DFT results

We ran LDA on an ultrathin sheet of Ge$_2$PBr and found that its ionization energy is 5.73 eV. We ran GGA-PBE on cubic silver vanadium oxide AgVO$_3$ (space group Fd$\bar{3}$m) (with the lattice vectors of AgSbO$_3$) and found that its mean distance to the nearest neighbour is 2.096 Å and its mean distance from the V site to its 6 nearest neighbours is 1.939 Å. We ran WC on tetragonal barium zirconium tin oxide Ba$_2$ZrSnO$_6$ (space group P4/mmm) (+3% uniaxial strain parallel to [001]) (remark: doubtful) and found that its hole mass (harmonic mean over directions) is 1.529 m_e. We ran LDA on an ultrathin sheet of NbHfSeSTe$_2$ (+4.8% in-plane uniaxial strain perpendicular to the shortest lattice vector) (remark: doubtful) and found that its density of states within about 0.2 eV of the Fermi level is 0.635 states/eV per atom. When orthorhombic tin lead germanide SnPbGe$_2$ (space group Pmn2$_1$) (under biaxial strain of -1% in the (001) plane) is calculated with r²SCAN, the volume is 29.9 Å³/atom. When Cd4S3Se (space group Pm) is calculated with GGA-PBEsol, the volume is 25.5 Å³/atom. We ran PET-OMat-S (machine-learned potential) on NiAs-type AlP (space group P6$_3$/mmc) (under biaxial strain of +0.5% in the (0001) plane) and found that its energy relative to the unstrained cell is 0.558 meV/atom and its mean in-plane stress, positive in tension is 1.075 GPa. When cubic TiSrO$_3$ (starting symmetry: Pmmm) is calculated with rigid-ion Morse (force field), the shear modulus (Hill average) is 96.32 GPa, the Young's modulus (Hill average) is 242.8 GPa, the elastic constant C11 is 255.1 GPa, the elastic constant C12 is 125.9 GPa, the elastic constant C44 is 125.9 GPa and the energy relative to the Pm-3m structure is 0.00 meV/atom. As measured, it has a shear modulus of 117 GPa (perovskite, isotropic aggregate value), a Young's modulus of 267 GPa, a C11 of 318.1 GPa (single crystal, 293 K, ultrasonic), a C12 of 102.7 GPa (single crystal, 300 K) and a C44 of 121.5 GPa (cubic, single crystal, 298 K).